First-principles data

- C6Si5Sn [R3, No. 146], [0001] axis strained uniaxially by -3%: GGA-PBEsol hole mass (harmonic mean over directions) 0.729 m_e, energy relative to the unstrained cell 15.43 meV/atom, uniaxial stress, positive in tension -14.78 GPa
- Br2I6NbTa [C2, No. 5], [010] axis strained uniaxially by +0.75%: r2SCAN+D3(BJ) (remark: doubtful) hole mass (harmonic mean over directions) 0.796 m_e
- C10H15N3O8 [P1, No. 1]: v2-sregTM (remark: doubtful) hole mass (harmonic mean over directions) 3.175 m_e
- C2H6Mg [P21/c, No. 14]: HSE06+D3(BJ) (remark: doubtful) hole mass (harmonic mean over directions) 2.014 m_e
- KCoC4O4 [I-4]: BEEF-vdW hole mass (harmonic mean over directions) 4.172 m_e
- magnesium mercury zinc telluride MgHg2Zn2Te5 [Imm2, No. 44]: GGA-PBEsol hole mass (harmonic mean over directions) 0.115 m_e
- magnesium manganese selenide MgMnSe2 [P-4m2, No. 115], +2% (001) biaxial strain: TASK hole mass (harmonic mean over directions) 0.620 m_e, largest spin moment on one atom 4.468 μB
- Mg2ZrTiO6 [R3], -2.4% biaxial strain in the (11-20) plane: GGA-PBEsol (remark: doubtful) hole mass (harmonic mean over directions) 2.657 m_e
- yttrium scandium indium nitride YScIn2N4 [R3m, No. 160]: GGA-PBEsol hole mass (harmonic mean over directions) 0.416 m_e
- AgK5O2Se [P4/mmm, No. 123], [001] axis strained uniaxially by +2%: r2SCAN+rVV10 (remark: doubtful) hole mass (harmonic mean over directions) 2.323 m_e
- lead magnesium zinc sulfide Pb2MgZn3S6 [Pm, No. 6]: GLLB-SC hole mass (harmonic mean over directions) 0.720 m_e
- La2STe2 [R-3m, No. 166]: r2SCAN+D3(BJ) hole mass (harmonic mean over directions) 1.360 m_e
- S [Cmcm, No. 63], under 3 GPa pressure: HSE06+D3 (remark: doubtful) hole mass (harmonic mean over directions) 0.527 m_e
- MgCdHg4S6 [Cm], -0.8% uniaxial strain along [100]: GGA-PBEsol hole mass (harmonic mean over directions) 0.165 m_e, energy relative to the unstrained cell 0.251 meV/atom, uniaxial stress, positive in tension -0.364 GPa
- GeO8SiZr2 [I-4, No. 82]: GGA-PBEsol (remark: doubtful) hole mass (harmonic mean over directions) 1.489 m_e
- Cl2H10N2O4Si3 [P-1, No. 2]: TASK (remark: doubtful) hole mass (harmonic mean over directions) 4.774 m_e
- BGa2N3 [Imm2, No. 44]: WC hole mass (harmonic mean over directions) 0.490 m_e
- 4H-SZn [P63mc, No. 186], sheared by +5.4% between the [0001] and [1-100] axes: GLLB-SC hole mass (harmonic mean over directions) 0.491 m_e [experiment: unstrained SZn (wurtzite, P63mc): hole mass = 0.6 m_e]
- Br6CdGe2 [C2/m, No. 12]: r2SCAN+rVV10 hole mass (harmonic mean over directions) 1.463 m_e, median energy of the optical transitions 5.610 eV
- ilmenite-type MgGeO3 [R-3], +1% uniaxial strain along [0001], other dimensions held: r²SCAN hole mass (harmonic mean over directions) 1.806 m_e, energy relative to the unstrained cell 0.758 meV/atom, uniaxial stress, positive in tension 3.069 GPa
- Ge3O8Pb [C2/m, No. 12], uniaxial ε_[010] = +1.6%, ε_⊥ = 0: SCAN hole mass (harmonic mean over directions) 1.462 m_e
- tungsten molybdenum oxide WMoO6 [R3m, No. 160], -0.5% (0001) biaxial strain: mTASK (remark: doubtful) hole mass (harmonic mean over directions) 1.627 m_e
- BaSe3Si [C2/m, No. 12]: r²SCAN (remark: doubtful) hole mass (harmonic mean over directions) 1.115 m_e
- CO2 [P42/mnm, No. 136], under 2 GPa pressure: LDA (remark: doubtful) hole mass (harmonic mean over directions) 2.204 m_e
- lithium bismuth selenide Li3BiSe4 [I-42m, No. 121]: r²SCAN hole mass (harmonic mean over directions) 0.507 m_e
- ZnP2 [Pna21]: GGA-PBEsol hole mass (harmonic mean over directions) 0.385 m_e [experiment: ZnP2 (P21/c): hole mass = 4.27 m_e (along a, exciton reflectivity and transmission spectra)]
- rubidium potassium lithium arsenide Rb3K2LiAs2 [R-3m, No. 166]: mBJ (remark: doubtful) hole mass (harmonic mean over directions) 2.192 m_e
- CaClCsO6Sr [R3, No. 146]: r²SCAN (remark: doubtful) hole mass (harmonic mean over directions) 4.650 m_e
- cesium lanthanum tin oxide CsLaSn2O6 [P4/mmm, No. 123]: r²SCAN (remark: doubtful) hole mass (harmonic mean over directions) 2.156 m_e
- Ba2BiCa2SSb [I4mm, No. 107]: GGA-PBEsol (remark: doubtful) hole mass (harmonic mean over directions) 0.187 m_e
- potassium silver oxide KAgO2 [Pmmm, No. 47]: GGA-PBEsol hole mass (harmonic mean over directions) 1.618 m_e
- C16H4F10N4 [P-1, No. 2], under 4 GPa pressure: rev-vdW-DF2 (remark: doubtful) hole mass (harmonic mean over directions) 2.219 m_e